Simulation summary

## ScTiZn (P4/nmm)
PET-OMAD-S (machine-learned potential) results
remark: without LO-TO splitting
highest optical phonon frequency at Γ: 273 1/cm

## Cd2HgBe2Se5 (R3m)
HSE06 hybrid DFT results
lowest zone-center optical phonon frequency (negative if imaginary): 24.25 1/cm

## VMoIrRh (Pmmm)
r²SCAN+SOC results
electronic density of states near the Fermi level (within about 0.2 eV): 0.813 states/eV per atom
average Fermi velocity: 5.107 10⁵ m/s

## CaSnO2S (P4mm)
GGA-PBEsol results
remark: doubtful
hole effective mass mh* harmonically averaged over directions: 1.149 m₀

## TiZrCrMo3 (R3m)
HISS results
GH: 73.03 GPa
Hill-averaged Young's modulus: 196.8 GPa
second-order elastic constant C11: 333.1 GPa
second-order elastic constant C12: 162.2 GPa
second-order elastic constant C13: 160.8 GPa
second-order elastic constant C33: 303.5 GPa

## Pb7Se2Te5 (C2/m)
GGA-PBEsol results
lowest zone-center optical phonon frequency (negative if imaginary): 29.67 1/cm

## RbAu2PS4 (I222)
WC results
cell volume per atom: 25.1 Å³ per atom

## Lu3ScB8 (P6/mmm), ε_biax = +2% in the (11-20) plane
HSE06 hybrid DFT results
electronic density of states near the Fermi level (within about 0.4 eV): 0.228 states/eV per atom
strain energy: 12.55 meV/atom
avg. in-plane stress (+ = tension): 8.816 GPa

## AlB3N4 (P-43m), uniaxially strained by -1.5% along [111]
HSE06 hybrid DFT results
calculated energy gap: 4.94 eV

## Cd5ZnSeS3Te2 (Cm), ε_biax = -2% in the (010) plane
HSE06 hybrid DFT results
lattice constant a: 15.55 Å
b-axis length: 4.394 Å
lattice constant c: 10.03 Å
D_calc: 5.309 g/cm³
average nearest-neighbor distance ⟨dNN⟩: 2.531 Å
shortest Cd–neighbor distance in the first coordination shell: 2.523 Å

## ScPdP (P-62m)
r²SCAN+rVV10 results
electronic density of states near the Fermi level (within about 0.2 eV): 0.146 states/eV per atom

## Ga3AlN4 (P-43m), ε_biax = +2.4% in the (001) plane
r2SCAN meta-GGA results
D_calc: 5.322 g/cm³
average nearest-neighbor distance ⟨dNN⟩: 1.928 Å
shortest N–neighbor distance in the first coordination shell: 1.905 Å
distance from N to its farthest first-shell neighbor: 1.965 Å
strain component in the direction normal to (001): -2.765 %

## KInS2 (R-3m)
WC results
cell volume per atom: 23.9 Å³ per atom
lab value: KInS2 (C2/c): volume = 27.91 Å³/atom (diffraction)

## Mo8SiGe3 (P422)
r2SCAN meta-GGA results
formation energy from the elements: -0.04 eV/atom

## Ti3MoC2N2 (P4mm)
MS1 results
electronic density of states near the Fermi level (within about 0.2 eV): 0.413 states/eV per atom

## LaPdGe2Sn (I4mm)
r2SCAN meta-GGA results
formation energy from the elements: -0.66 eV/atom